First-principles data

## GdOH (R-3m), -1.5% biaxial strain in the (0001) plane
GGA-PBEsol results
average volume per atom: 12.7 A^3/atom

## Ti4Mn3Ru (Pmmm), -0.8% (001) biaxial strain
GGA-PBEsol results
average volume per atom: 13.0 A^3/atom

## Ga4Bi3N (Pm-3m)
LAK results
average volume per atom: 25.2 A^3/atom

## strontium zirconium selenide (SrZrSe3) (Pnma), uniaxial [001] strain of -0.5%
r²SCAN results
average volume per atom: 26.2 A^3/atom

## SnGe11Si2 (R3m), at 2 GPa
r²SCAN results
average volume per atom: 22.6 A^3/atom

## ordered CoGa0.2Al0.8 (P4/mmm)
HSE06 results
average volume per atom: 11.2 A^3/atom

## BaMgSbH (P4/nmm)
HSE06 results
average volume per atom: 25.6 A^3/atom

## TaMoNiAl9 (R3), external pressure of 20 GPa
EAM (force field) results
average volume per atom: 13.9 A^3/atom

## Cu2Al3 (I4/mmm)
rMS-RPBEl results
average volume per atom: 14.1 A^3/atom

## Ga2AlAs3 (I-4m2)
PET-OMat-S (machine-learned potential) results
average volume per atom: 23.7 A^3/atom

## C28H16N2 (C2/c), external pressure of 6 GPa
HSE06+D3 results
average volume per atom: 8.1 A^3/atom
lab value: C28H16N2 (C2/c) at ambient pressure: volume 10.38 Å³/atom (190 K, diffraction)

## CdTi2C (R-3m)
r²SCAN results
average volume per atom: 14.9 A^3/atom

## IrCu5 (R32), -0.75% (10-10) biaxial strain
GGA-PBEsol results
average volume per atom: 11.8 A^3/atom

## AgCrTeF2 (P4/mmm), parallel spin alignment
GGA-PBEsol results
average volume per atom: 17.5 A^3/atom

## La6GdSe8 (Fm-3m), -1.2% biaxial strain in the (001) plane
HSE06 results
average volume per atom: 28.9 A^3/atom

## Lu2IrCo (P4/mmm), at 5 GPa
GGA-PBEsol results
average volume per atom: 17.0 A^3/atom